Computed values

crystal, symmetry, system, observed, functional, remark, result
ScGa2AlN4, P3m1, -, -, PBEsol, -, elastic constant C13 109.4 GPa; elastic constant C33 300.8 GPa; elastic constant C44 51.51 GPa; Poisson's ratio (Hill average) 0.316; longitudinal speed of sound in a polycrystal 7.659 km/s; transverse speed of sound in a polycrystal 3.974 km/s
orthorhombic Pd4Si, "Cmmm, No. 65", -, -, HSE06, -, volume 15.1 Å³/atom
triclinic BeCdGeS3O, "P1, No. 1", (010) plane strained biaxially by -2%, -, DD-RSH-CAM, -, theoretical smallest direct gap 3.716 eV
tetragonal Sr3PbSe4, "P4/mmm, No. 123", "ε_biax = +1% in the (001) plane, all other strains zero", -, r²SCAN, -, lowest optical phonon at the zone centre (negative if imaginary) -31.22 cm⁻¹; mean electronic relative permittivity 6.697; long-wavelength refractive index (mean over directions) 2.588
YSeI, Pmmn, on the lattice of YSI, -, r²SCAN+D3(BJ), without LO-TO splitting, top optical phonon 261 cm-1
tetragonal MgMoCu2, "P4/mmm, No. 123", -, -, PBEsol, -, elastic Debye temperature 397.3 K
rhombohedral Li5Cl4F, "R-3m, No. 166", -, -, r²SCAN, -, energy of formation -2.22 eV/atom
cubic HfZr3Ir4As4, "P-43m, No. 215", -, -, r²SCAN, -, hole mass (harmonic mean over directions) 0.177 m_e; highest zone-centre vibration of the computed cell 249.8 cm⁻¹; energy of mixing from ZrIrAs and HfIrAs in the F-43m structure -0.366 meV/atom
tetragonal HfAuAg2, "I4/mmm, No. 139", -, -, PBEsol, -, lowest optical phonon at the zone centre (negative if imaginary) 103.0 cm⁻¹; resistivity from phonons at 300 K (in the basal plane) 22.93 μΩ cm; resistivity from phonons at 300 K (along c) 53.17 μΩ cm; electron-phonon coupling constant λ 0.455; electrons' mean free path at 300 K 5.478 nm
rhombohedral In5P4As, "R3m, No. 160", -, -, HSE06, -, theoretical band gap 1.05 eV
tetragonal Cs2PoI6, "I4/m, No. 87", (001) plane strained biaxially by +3%, -, TASK, -, theoretical smallest direct gap 2.656 eV
trigonal HfZrTiMnAl3, "P3m1, No. 156", -, -, LDA+SOC, doubtful: it includes the strain energy of another functional's geometry, energy of mixing from Hf2TiMnAl3 and Zr2TiMnAl3 in the P6mm structure 0.530 meV/atom
monoclinic Y4In3GaSe2, "Pm, No. 6", "under uniaxial strain of +2.4% in the [010] direction, other dimensions fixed", -, r²SCAN, -, mean distance to the nearest neighbour 2.843 Å; shortest distance from In to its first shell of neighbours 2.621 Å; longest distance from In to its first shell of neighbours 2.750 Å
cubic TiRuAl2, "Fm-3m, No. 225", using the TiAgAl2 cell parameters, -, PBEsol+SOC, -, net moment 0.11 μB/atom
orthorhombic NbMoRuPt, "Pmmm, No. 47", -, -, PET-MAD-S 1.6 (machine-learned potential), -, lowest optical phonon at the zone centre (negative if imaginary) 92.53 cm⁻¹
In2Ga2NSb3, Pmm2, -, -, PBEsol, -, theoretical band gap 0.00 eV
Li2LaScTe4, P2/m, -, -, r²SCAN+D3(BJ), doubtful, mean electron mass 0.52 m_e
tetragonal Sc3Pd2Au, "P4/mmm, No. 123", -, -, r²SCAN, -, "density of states within about 0.2 eV of the Fermi level 0.640 states/eV per atom; Drude plasma energy (mean over directions) 6.089 eV; Drude plasma energy (in the basal plane) 6.261 eV; Drude plasma energy (along c) 5.730 eV; resistivity times mean free path, ρλ (mean over directions) 8.686 10⁻¹⁶ Ω m²; resistivity times mean free path, ρλ (in the basal plane) 8.319 10⁻¹⁶ Ω m²"
KCaSb, P4/nmm, -, -, WC, -, median energy of the optical transitions 3.235 eV
tetragonal Ir2CuZn, "P4mm, No. 99", uniaxial strain ε = +0.75% along [100], -, HSE06, -, theoretical band gap 0.00 eV
Zr4InB2S, P-6m2, -, -, SevenNet-0 (machine-learned potential), -, lowest optical phonon at the zone centre (negative if imaginary) 51.99 cm⁻¹
trigonal ZrMoWO8, "P3m1, No. 156", -, -, rVV10, doubtful: it relaxed to a cell whose proportions differ from the given one's by over 8%, volume 16.0 Å³/atom
zircon-type LaVO4, -, -, "LaVO4 (monoclinic monazite, P21/c): band gap = 3.5 eV (powder)", PBEsol, -, theoretical band gap 3.04 eV
Ba2CaB2Se4O2, P-1, -, -, SevenNet-0+D3(BJ) (machine-learned potential), -, volume 22.7 Å³/atom
trigonal CuAgAl2O4, "P-3m1, No. 164", 2/2 superlattice, -, HSE06, -, theoretical band gap 2.24 eV
wurtzite GaP, -, "ε_biax = -2.25% in the (11-20) plane, all other strains zero", "GaP (P63mc): band gap = 2.19 eV (nanostructure, film, 10 K, photoluminescence excitation)", HSE06, -, theoretical smallest direct gap 2.132 eV
monoclinic BaHBrCl, "Pm, No. 6", -, -, HSE06, without LO-TO splitting, top optical phonon 4386 cm-1
tetragonal MgZnO2, "P4/mmm, No. 123", "under uniaxial strain of +3% in the [110] direction, other dimensions fixed", "MgZnO2 (alloy, P63mc): band gap = 4.5 eV (film)", LDA, -, theoretical smallest direct gap 2.916 eV
tetragonal BaHfN2, "P4/nmm, No. 129", -, -, PBEsol, -, volume 17.5 Å³/atom
rhombohedral Ca2MgZn3, "R-3m, No. 166", -, -, BLYP, -, volume 23.1 Å³/atom
monoclinic YAlSi2O7, "C2, No. 5", -, -, r²SCAN, doubtful, hole mass (harmonic mean over directions) 2.515 m_e
trigonal CsIrO2, "P-3m1, No. 164", -, -, r²SCAN+D3(BJ)-ATM, -, volume 15.4 Å³/atom